In the lab, C2CaK2O6 (R-3m) shows a bulk modulus of 48.8 GPa (single crystal, 298 K, single-crystal synchrotron XRD in helium to 6 GPa). Within rVV10, bütschliite C2CaK2O6 is found to have an incompressibility of 56 GPa.
Within LAK, KV2O4(IO3)3 in Ima2 is found to have a calculated smallest direct band-gap energy Eg,dir of 1.98 eV.
Within HSEsol, Au3Hf in Pmmn is found to have an E_form of -0.5 eV per atom.
Within AM05, Fe2Ge3 in P-4c2 is found to have an E_form of -0.2 eV per atom.